Computed values

Ta17CrC9 (P3m1, trigonal); DFT (r2SCAN); magnetic moment: 0.0 μ_B/atom
L10 NiPd (P4/mmm); DFT (r2SCAN); cell volume per atom: 13 Å3/atom
YRuVO6 (P2/c, monoclinic); DFT (r2SCAN); crystallographic density D_x: 5.48 g/cm^3; formation energy ΔE_cp relative to the most competing phases: 76 meV per atom; E_coh: 6.09 eV atom⁻¹; total DOS at the Fermi energy: 0.15 per eV per atom
BiOF (P213, cubic); DFT (r2SCAN); crystallographic density D_x: 8.09 g/cm^3; formation energy ΔE_cp relative to the most competing phases: 87 meV per atom; E_coh: 3.86 eV atom⁻¹; vs measured: BiOF (zavaritskite, P4/nmm): density 9 g/cm³ (synthetic)
LaTiVO6 (P-1, triclinic); DFT (r2SCAN); crystallographic density D_x: 4.38 g/cm^3; formation energy ΔE_cp relative to the most competing phases: 29 meV per atom; E_coh: 6.64 eV atom⁻¹
SbSe (P-3m1, trigonal); r2SCAN+D4; bulk modulus B: 32 GPa
K2LiSb3O9 (Pnn2); DFT (r2SCAN); magnetic moment: 0.0 μ_B/atom
PtV2Te3 (P3m1); r2SCAN+rVV10; magnetic moment: 0.0 μ_B/atom
vacancy-ordered double perovskite Cs2SnBr6 (110) (Fm-3m, cubic); r2SCAN+rVV10; γ_surf: 0.2 J m-2
Gd3TiO6 (P21/c, monoclinic); r2SCAN+U (remark: the magnetic order is undecided); site magnetic moment (max.): 6.83 Bohr magnetons; volume magnetization μ_0M: 0.52 T; energy by which FM order is favored over the best competing order: -9 meV per magnetic atom
high-pressure clinoenstatite (MgSiO3) (C2/c); DFT (r2SCAN); magnetic moment: 0.0 μ_B/atom
CaHf5Pd (P21/m, monoclinic); DFT (r2SCAN); crystallographic density D_x: 10.74 g/cm^3; formation energy ΔE_cp relative to the most competing phases: 45 meV per atom; E_coh: 5.61 eV atom⁻¹; total DOS at the Fermi energy: 0.59 per eV per atom
Mg2AlNbO6 (R3, rhombohedral); G0W0 with the Bethe-Salpeter equation (from r2SCAN); computed optical band gap (G0W0-BSE): 5.09 eV; G0W0-BSE energy of the first direct exciton: 5.10 eV; computed electron–hole binding energy counted in the optical gap E_opt: 1.27 eV
K2SnO3 (Pnma, orthorhombic); hybrid DFT (HSE06); ΔE_f: -1.6 eV atom⁻¹
LuSc3C3 (R3c); DFT-PBEsol; computed energy band gap: 0.2 eV
Zn3TeO6 (R3, rhombohedral); r2SCANh; cell volume per atom: 11 Å3/atom; vs measured: Zn3TeO6 (C2/c): volume 11.32 Å³/atom (293 K, diffraction)